At the MS2 level, LiGaSe2 (space group Pna2_1) shows a ΔH_f of -0.96 eV per atom.
At the vdW-DF3-opt2 level, KCu4AsS4 (space group P21) shows a ΔH_f of -0.42 eV per atom.
At the revTPSS level, CuAu-I-type MnPt shows a ΔH_f of -0.51 eV per atom.
According to optB88-vdW, RhSn2 (space group I4/mcm) has a ΔH_f of -0.35 eV per atom.
At the revTPSS level, 1T-TiTe2 (space group P-3m1) shows a ΔH_f of -0.75 eV per atom. Measurements on TiTe2 (P-3m1) find a formation enthalpy of -50.9 kcal/mol.
At the B3LYP level, C15 ScCo2 shows a ΔH_f of -0.27 eV per atom. As measured, ScCo2 (Fd-3m) has a formation enthalpy of -97.49 kJ/mol (powder, direct synthesis calorimetry).
According to LDA, XA-type Fe2CoSi has a ΔH_f of -0.35 eV per atom.
At the PBE+D3 level, ZrSiO4 (space group I41/amd) shows a ΔH_f of -3.19 eV per atom. As measured, it has a formation enthalpy of -2033.4 kJ/mol (zircon).
According to r2SCAN0, InAlP2 (space group I-42d) has a ΔH_f of -0.62 eV per atom.
At the r2SCAN+D3 level, SbTeI (space group C2/m) shows a ΔH_f of -0.26 eV per atom. Experiment gives it a formation enthalpy of -55.9 kJ/mol (at 298 K, by electromotive force measurements).
According to r2SCAN+D4, CsNbB2O6 (space group Pmn21) has a ΔH_f of -2.73 eV per atom.
At the PBE level, ScSI (space group Pmmn) shows a ΔH_f of -1.66 eV per atom.
According to BEEF-vdW, Zn2PN3 (space group Cmc2_1) has a ΔH_f of -0.32 eV per atom.
At the SCAN level, orthorhombic Sb2Se3 (space group Pnma) shows a ΔH_f of -0.22 eV per atom. Experiment gives it a formation enthalpy of -127.6 kJ/mol (orthorhombic, 298 K).
At the PBE level, Ru3Sn7 (space group Im-3m) shows a ΔH_f of -0.18 eV per atom.
At the rVV10 level, CaSnO3 (space group Pnma) shows a ΔH_f of -2.44 eV per atom.
At the PBEsol level, melilite-type Sr2CdGe2OS6 shows a ΔH_f of -1.25 eV per atom.
According to r2SCAN+rVV10, corrected for spin-orbit coupling, Eu3Sb4S9 (space group Pnma) has a ΔH_f of -1.15 eV per atom.
According to r2SCANh, CrB-type YSi (space group Cmcm) has a ΔH_f of -0.91 eV per atom. Experiment gives it a formation enthalpy of -135 kJ/mol (298 K).
At the LAK level, PbCuAsS3 (space group Pmn2_1) shows a ΔH_f of -0.45 eV per atom.
According to HSE06+D3, Fe2Ge3 (space group P-4c2) has a ΔH_f of 0.08 eV per atom.
At the r2SCAN+D3 level, trirutile CoTa2O6 shows a ΔH_f of -2.70 eV per atom.
At the r2SCAN-L level, NaCl-type YbS shows a ΔH_f of -2.34 eV per atom. When YbS (Fm-3m) is measured, the formation enthalpy is -2.12 eV/atom (298 K).
According to rev-vdW-DF2, Cr5B3 (space group I4/mcm) has a ΔH_f of -0.42 eV per atom. In the lab, Cr5B3 (I4/mcm) shows a formation enthalpy of -248.9 kJ/mol (tetragonal, 298 K).
According to rev-vdW-DF2, cubic Mg2Sn has a ΔH_f of -0.23 eV per atom. When it is measured, the formation enthalpy is -76.57 kJ/mol (antifluorite, 300 K).
At the BLYP level, La2Ti2O7 (space group P21) shows a ΔH_f of -3.47 eV per atom.
According to HSE06, pyrite-type SiAs2 has a ΔH_f of 0.03 eV per atom. In the lab, SiAs2 (Pbam) shows a formation enthalpy of -11.1 kJ/mol (298 K, direct synthesis drop calorimetry).
At the r2SCANh level, B2 CsI shows a ΔH_f of -1.81 eV per atom. Experiment gives it a formation enthalpy of -346.6 kJ/mol (B2, 298.15 K).
At the vdW-DF3-opt2 level, K3Cr2P3S12 (space group P2_1/c) (remark: it relaxed far from the starting structure) shows a ΔH_f of -0.73 eV per atom.
At the PBEsol level, AgGaTe2 (space group I-42d) shows a ΔH_f of -0.23 eV per atom. Experiment gives AgGaTe2 (I-42d) a formation enthalpy of -0.3633 eV/atom.
At the r2SCAN+D3 level, Ca4GdO(BO3)3 (space group Cm) shows a ΔH_f of -3.26 eV per atom.
According to optB88-vdW, cubic perovskite CaTiO3 has a ΔH_f of -3.40 eV per atom. Measurements on CaTiO3 (Pnma) find a formation enthalpy of -1660.6 kJ/mol (298 K).